Cd₂V₂O₇ (space group Fd3̄m) was studied in r2SCAN+rVV10, where its cell volume per atom equals 11 Å³ per atom. As measured, Cd2V2O7 (P-1) has a volume of 12.79 Å³/atom (296 K, diffraction). Within DFT (r2SCAN), the hydrogen interstitial in TbRu₂P₂ (space group I4/mmm) (remark: 4f moments left out) is found to have an E_bind (single H interstitial) of -0.85 eV, a relaxation volume Ω_rel of an interstitial hydrogen atom of 2.8 Å³ and a net spin moment change of the simulation cell after inserting one hydrogen atom of 0.00 μB. Zr2TlPbN (space group P3m1) was studied in DFT (r2SCAN), where its theoretical density equals 9.46 g/cm³, its energy above the convex hull of competing phases equals 160 meV per atom, its crystal binding energy relative to isolated atoms equals 4.97 eV atom⁻¹ and its electronic density of states at the Fermi level N(EF) equals 0.59 per eV per atom. Within DFT-PBEsol, InP with its cation plane in contact with +1% strained germanium is found to have an absolute strain in the barrier layer of 2.49 %. Within hybrid DFT (HSE06), BeNH (space group P4/nmm) is found to have a calculated smallest valence-to-conduction band separation at the same k-point of 4.63 eV. Within DFT (r2SCAN), a (2 1 0)-oriented surface of KWO₃ (space group Pm3̄m) is found to have a surface formation energy of 1.4 J/m2. Hf₂CuSi₄ (space group Cmcm) was studied in DFT (r2SCAN), where its crystal elongation from the Wulff construction equals 1.04, its flatness of the Wulff construction equals 1.03, its percentage area of the main crystallographic form in the equilibrium habit equals 25 %, its Wulff-shape surface energy Σγ_hkl A_hkl/ΣA_hkl equals 1.78 J/m2, its formation energy ΔEf for a 5 nm crystallite equals -0.303 eV atom⁻¹ and its ECS sphericity equals 0.95. ordered Cs₀.₅Na₁.₅O (space group R3m) was studied in DFT (r2SCAN), where its total magnetic moment per atom equals 0.0 μB/atom. Within hybrid DFT (HSE06), HgCdGeS4 (space group I-4) is found to have a calculated smallest valence-to-conduction band separation at the same k-point of 2.33 eV. Within DFT (r2SCAN), UNi2Si2 (space group I4/mmm) is found to have a maximum local magnetic moment of 2.13 μB, a magnetic polarization J of 0.00 T, a magnitude of the spin polarisation P at the Fermi energy of 0.0 % and an energy of the lowest non-ferromagnetic order relative to the ferromagnetic state of -102 meV per magnetic atom. Within DFT (r2SCAN), V₂Au₆AlC (space group Pm) (without spin polarization) is found to have a ΔEf of -0.3 eV atom⁻¹. PdAgAu (space group Imm2) was studied in DFT (r2SCAN), where its cell volume per atom equals 16 Å³ per atom. Within DFT (r2SCAN), Ir₆Sn₅B₂ (space group P6̄2m) is found to have a ΔEf of -0.3 eV atom⁻¹. Within DFT (r2SCAN), PrHoAl₄ (space group F4̄3m) is found to have a ΔEf of -0.5 eV atom⁻¹. Within DFT (r2SCAN), YAlSi (space group Cmcm) is found to have a theoretical density of 4.07 g/cm³, an energy above the convex hull of competing phases of -12 meV per atom, a crystal binding energy relative to isolated atoms of 4.80 eV atom⁻¹ and an electronic density of states at the Fermi level N(EF) of 0.28 per eV per atom. Within DFT (r2SCAN), Hf₂InB₂ (space group P6̄m2) is found to have a theoretical density of 11.12 g/cm³, an energy above the convex hull of competing phases of -36 meV per atom, a crystal binding energy relative to isolated atoms of 6.28 eV atom⁻¹ and an electronic density of states at the Fermi level N(EF) of 0.23 per eV per atom. CaSeO₄·2H₂O (space group C2/c) was studied in r2SCAN+rVV10, where its ΔEf equals -1.5 eV atom⁻¹. In the lab, CaSeO4·2H2O (C2/c) shows a formation enthalpy of -407.9 kcal/mol for CaSeO4(H2O)2 (298 K). A (2 1 1)-oriented surface of SrPd (space group Pm3̄m) was studied in DFT-PBE, where its E_vac − EF equals 2.7 eV. Within hybrid DFT (HSE06), KAsO₂ (space group Pbcm) is found to have a calculated smallest valence-to-conduction band separation at the same k-point of 5.16 eV. Within DFT (r2SCAN), AcCuGe (space group P6₃/mmc) is found to have a total magnetic moment per atom of 0.0 μB/atom. A (0 0 1)-oriented surface of HfVP (space group I4/mmm) was studied in RPBE, where its Ead of H using RPBE equals -0.38 eV. Within a hybrid's calculation of manganese's light (HSE06 ΔSCF on r2SCAN+U's structure, scaled to measurement), Pb₃ZnSi₅O₁₄ (space group P321) is found to have an Eem(Mn²⁺) of 1.67 eV. rock-salt RbH was studied in r2SCAN+rVV10, where its ΔEf equals -0.3 eV atom⁻¹. In experiments on it, the formation enthalpy is -52.3 kJ/mol (single crystal, 298 K). CoBrCl (space group Pmm2) was studied in r2SCAN+rVV10, where its maximum local magnetic moment equals 2.43 μB, its magnetic polarization J equals 0.00 T and its energy of the lowest non-ferromagnetic order relative to the ferromagnetic state equals -47 meV per magnetic atom.